First-principles data

- T2-MgAl₂C₂: DFT-PBE mass density 2.93 g cm⁻³, decomposition energy (negative if stable) 3 meV per atom, cohesive energy E_c 4.88 eV/atom
- CsNa₂Bi [P6₃/mmc, hexagonal]: r²SCAN+rVV10 cell volume per atom 34.6 Å³ per atom
- BaCrI₄ [I4₁md, tetragonal]: DFT-PBE magnetization M 0.67 μB per atom
- LiBO₂ [C2/c, monoclinic]: r²SCAN+rVV10 calculated electronic band gap 6.77 eV [lab value: LiBO2 (P21/c): optical gap = 7.56 eV (vacuum-UV transmission cutoff)]
- Tl₂BaHgI₆ [P2₁/m, monoclinic]: r²SCAN+rVV10 enthalpy of formation -0.99 eV/atom
- MnNbBr₆ [Pnnm, orthorhombic]: r²SCAN+U+rVV10 calculated electronic band gap 0.41 eV
- calcite-type GaBO₃: DFT-r2SCAN G 117 GPa, Young's modulus (Y) 297 GPa
- As [R-3m]: DFT-r2SCAN mass density 4.37 g cm⁻³, cohesive energy E_c 2.87 eV/atom [lab value: As (grey, R-3m): density = 5.78 g/cm³ (293 K)]
- LiBi₃O₆ [P2₁/c, monoclinic]: r²SCAN+D4 cell volume per atom 13.4 Å³ per atom
- Re₃B [Cmcm, orthorhombic]: DFT-r2SCAN magnetization M 0.00 μB per atom
- TlMo₆Se₆S₂ [R3̄, rhombohedral]: DFT-r2SCAN cell volume per atom 21.7 Å³ per atom
- Y₄Cu₃Al₅ [C2/m, monoclinic]: DFT-r2SCAN cell volume per atom 18.8 Å³ per atom
- GaZrF₅ [P4mm, tetragonal]: DFT-HSE06 cell volume per atom 20.4 Å³ per atom
- Rb2NiPdF6 [R3m]: r²SCAN+U mass density 4.75 g cm⁻³, decomposition energy (negative if stable) 19 meV per atom
- K2FeF4 [I4/mmm]: DFT-HSE06 calculated electronic band gap 3.60 eV
- NaCaCrF₆ [P6₃22, hexagonal]: r²SCAN+U cell volume per atom 13.5 Å³ per atom
- Fe₂O₃ [C2/c, monoclinic]: DFT-PBE enthalpy of formation -1.26 eV/atom [lab value: Fe2O3 (trigonal, R-3c): formation enthalpy = -822.2 kJ/mol, or -1.704 eV/atom (293 K)]
- MnNiIr [Imm2, orthorhombic]: DFT-PBE cell volume per atom 12.5 Å³ per atom
- SrZn2N2 [Pnma]: DFT-r2SCAN magnetization M 0.00 μB per atom
- NaSnN [P6₃mc, hexagonal]: rev-vdW-DF2 mass density 4.89 g cm⁻³, decomposition energy (negative if stable) 4 meV per atom
- CsCuMnS₂ [I4̄m2, tetragonal]: DFT-PBE cell volume per atom 23.0 Å³ per atom
- Cr₄Si₃F₂₄ [R3̄, rhombohedral]: r²SCAN+U magnetization M 0.19 μB per atom
- Hf₄Ir₇Si₆ [Im3̄m, cubic]: DFT-PBE mass density 14.05 g cm⁻³, cohesive energy E_c 7.10 eV/atom, electronic density of states at the Fermi level N(E_F) 0.21 per eV per atom
- Li₂GeO₃ [Cmc2₁, orthorhombic]: DFT (LDA) calculated electronic band gap 3.87 eV [lab value: optical gap = 6.0 eV]